Simulation summary

Within DFT (LDA), monoclinic PdNa₂O₃ (space group C2/m) is found to have a calculated band gap of 1.0 eV. hexagonal HgP₂ (space group P6₃/mmc) (+3% (0001) biaxial strain) was studied in HSE06+D3, where its calculated smallest direct gap equals 0.993 eV, its energy relative to the unstrained cell equals 15.95 meV/atom and its mean in-plane stress, positive in tension equals 3.636 GPa. trigonal WSSe (space group P3m1) (P3m1 ordering, 20% unlike pairs) was studied in r2SCAN+rVV10 (remark: doubtful: it includes the strain energy of another functional's geometry), where its energy relative to the P3m1 order with 13% unlike pairs equals -1.763 meV/atom. Zn4CoIr7 (space group C2) was studied in HSEsol, where its density of states within about 0.4 eV of the Fermi level equals 0.480 states/eV per atom, its spin polarisation near the Fermi level equals 11.51 % and its largest spin moment on one atom equals 2.257 μB. orthorhombic PbMgKCs (space group Ama2) was studied in DFT-r2SCAN, where its calculated smallest direct gap equals 0.405 eV. trigonal Ta₂PbO₆ (space group P-31m) was studied in DFT-HSE06, where its calculated smallest direct gap equals 4.438 eV and its hole mass (harmonic mean over directions) equals 0.612 m_e. tetragonal Nb₆W (space group I4/mmm) was studied in DFT-r2SCAN, where its volume equals 18 Å³ per atom. Within DFT-r2SCAN, PbMnWO6 (space group P312) is found to have a shear modulus (Hill average) of 48.94 GPa, a Young's modulus (Hill average) of 128.0 GPa, an elastic constant C11 of 241.2 GPa, an elastic constant C12 of 112.3 GPa, an elastic constant C13 of 66.92 GPa and an elastic constant C33 of 114.6 GPa. Within r2SCAN+rVV10, triclinic C₁₀H₆Se₂ (space group P-1) is found to have a volume of 12 Å³ per atom. Experimentally, it has a volume of 12.25 Å³/atom (298 K, diffraction). rhombohedral Al₂Zn₃O₆ (space group R3m) was studied in DFT-PBEsol, where its volume equals 10 Å³ per atom. tetragonal CuCsF₃ (space group P4/mbm) was studied in DFT (LDA), where its net magnetic moment equals 0.0 μB per atom. trigonal OsBaSbO₆ (space group P312) was studied in DFT-r2SCAN, where its volume equals 16 Å³ per atom. monoclinic SeBr₃ (space group Cm) (at 3 GPa) was studied in r2SCAN+D3(BJ), where its volume equals 27 Å³ per atom. Within HSE06+D3, tetragonal CClN (space group I4mm) is found to have a calculated band gap of 7.1 eV. tetragonal SNF (space group P-42₁c) was studied in SOGGA11, where its onset of strong absorption (10 per μm) equals 4.383 eV, its reflectance at 589 nm equals 10.55 %, its refractive index at 589 nm equals 1.962, its extinction coefficient at 589 nm equals 0.000, its refractive index at 193 nm equals 1.297 and its extinction coefficient at 193 nm equals 1.082. Within DFT-HSE06, orthorhombic Sn₂STe (space group Amm2) is found to have a calculated band gap of 0.4 eV. Within HISS, rhombohedral InCuSe₂ (space group R-3m) (+1.5% (0001) biaxial strain) is found to have an energy relative to the unstrained cell of 3.979 meV/atom and a mean in-plane stress, positive in tension of 2.048 GPa. orthorhombic Mo₂TiZrSi₂ (space group Pmn2₁) (in the unit cell of HfZrMo₂Si₂) was studied in DFT-PBEsol, where its density of states within about 0.4 eV of the Fermi level equals 0.530 states/eV per atom, its shear modulus (Hill average) equals 94.45 GPa, its Young's modulus (Hill average) equals 237.7 GPa, its Poisson's ratio (Hill average) equals 0.258, its longitudinal speed of sound in a polycrystal equals 6.645 km/s and its transverse speed of sound in a polycrystal equals 3.795 km/s. tetragonal Ta₈SeS₃ (space group I4mm) was studied in r2SCAN+D3(BJ), where its lattice constant a equals 4.697 Å, its lattice constant c equals 18.86 Å, its density equals 12.95 g/cm³, its mean distance to the nearest neighbour equals 2.601 Å, its shortest distance from Se to its first shell of neighbours equals 2.648 Å and its longest distance from Se to its first shell of neighbours equals 3.329 Å. Within rev-vdW-DF2, VNO2F6 (space group Cmmm) (at 0.5 GPa) is found to have a volume of 12 Å³ per atom. hexagonal BSe (space group P6₃/mmc) was studied in DFT-HSE06, where its calculated band gap equals 0.0 eV. Within DFT-PBEsol, tetragonal CuZn₃Co₄V₄ (space group I4mm) is found to have a density of states within about 0.4 eV of the Fermi level of 0.600 states/eV per atom. trigonal Sn₅Ge₁₀Pb (space group P3m1) (-1% (0001) biaxial strain) was studied in PET-OMat-S (machine-learned potential), where its energy relative to the unstrained cell equals 1.843 meV/atom and its mean in-plane stress, positive in tension equals -1.015 GPa. FePt4Zn (space group P4/mmm) (-1.5% biaxial strain in the (001) plane) was studied in DFT (LDA), where its calculated band gap equals 0.0 eV. orthorhombic Zn₄HgS₃Se₂ (space group Imm2) was studied in DFT-HSE06, where its calculated band gap equals 2.0 eV. Within DFT-HSE06, tetragonal Sc₃Cu₃SiSe₈ (space group P-4) (in the unit cell of Cu₃Ga₃SiSe₈) is found to have a calculated band gap of 2.3 eV. hexagonal GaZr₆P₂ (space group P-62m) (+1.5% (0001) biaxial strain) was studied in PET-OMat-S (machine-learned potential), where its energy relative to the unstrained cell equals 5.180 meV/atom and its mean in-plane stress, positive in tension equals 2.884 GPa. tetragonal InNi₂Cu (space group I-4m2) was studied in DFT-PBEsol, where its volume equals 13 Å³ per atom. Within EAM (force field), CoAu3Ni3 (space group Imm2) is found to have a volume of 14 Å³ per atom. Ba5SrLa2Sn8 (space group I4/mmm) was studied in DFT-r2SCAN, where its volume equals 36 Å³ per atom. orthorhombic AuC₄P₃ (space group Ima2) was studied in r2SCAN+D3(BJ), where its density of states within about 0.4 eV of the Fermi level equals 0.119 states/eV per atom. Within DFT-HSE06, trigonal Sn₂PbSr₃O₉ (space group P-3m1) (in the unit cell of Ba₃PbSn₂O₉) is found to have a mean distance to the nearest neighbour of 2.240 Å and a mean distance from the Sr site to its 12 nearest neighbours of 2.950 Å.